- Cu2PbZrS4 (Pm): DFT-PBE (remark: doubtful: it includes the strain energy of another functional's geometry) formation energy from the elements -0.76 eV/atom
- Bi2Te3 (R-3m), +2% equibiaxial strain in (0001): GFN1-xTB (tight binding) average volume per atom 30.6 Å3/atom; vs measured: unstrained Bi2Te3 (R-3m): volume = 33.87 Å³/atom (diffraction)
- rock salt HgS (Fm-3m): DFT-PBE (remark: doubtful: it includes the strain energy of another functional's geometry) formation energy from the elements 0.00 eV/atom; vs measured: HgS (P3121): formation enthalpy = -58.16 kJ/mol (298 K, red form)
- 8H-ZnS (P6_3mc), -3% equibiaxial strain in (0001): DFT-PBE hole conductivity effective mass (directional harmonic mean) 0.429 m_e, energy relative to the unstrained structure 18.57 meV/atom, ⟨σ∥⟩ (tension positive) -4.809 GPa; vs measured: unstrained ZnS (phase not stated): hole mass = 0.58 m_e
- InGaAlSb3 (P3m1): DFT-PBE (remark: without LO-TO splitting) highest optical phonon frequency at Γ 302 cm-1
- SnMoSe4 (P3m1), P = 4 GPa: r2SCAN+rVV10 (remark: doubtful) DOS within ~0.2 eV of EF 0.209 states/eV per atom
- SiGe (P-6m2), -2% uniaxial strain along [11-20]: DFT-PBEsol average volume per atom 21.0 Å3/atom
- LiBiO3 (R3c): DFT-PBEsol (remark: doubtful) static relative permittivity 18.1
- InSbTe3, sheet, -1.5% biaxial strain in its plane: DFT-PBE mean NN distance 2.963 angstrom, thickness between the outermost atoms 7.365 angstrom, minimum distance from Te to its nearest neighbors 2.921 angstrom, distance from tellurium to the furthest atom in its first coordination sphere 3.224 angstrom
- Cs2NaAuCl6 (I4/mmm), +2.4% equibiaxial strain in (110): MACE-MPA-0+D3(BJ) (machine-learned potential) average volume per atom 31.4 Å3/atom
- 2H-Ge: DFT-HSE06 theoretical minimum direct band gap 0.296 eV
- Ba2TiPbO6 (Fm-3m): MACE-MPA-0 (machine-learned potential) Hill shear modulus 72.59 GPa, modulus of elasticity (Hill average) 183.8 GPa, C11 226.8 GPa, C12 83.01 GPa, C44 73.04 GPa, νH 0.266